DFT results

2H delafossite copper gallium oxide; PET-MAD-S 1.6 (machine-learned potential); cell volume per atom 11 A^3/atom; vs experiment: CuGaO2 (R-3m): volume 11.32 Å³/atom (diffraction)
HgPdCs2ICl5 in I4mm, No. 107; PW91; cell volume per atom 34 A^3/atom
Cu4Au in R-3m, No. 166; DFT-LDA; cell volume per atom 12 A^3/atom
Cd4ZnSe5 in Cm, No. 8; DFT (PBE); cell volume per atom 29 A^3/atom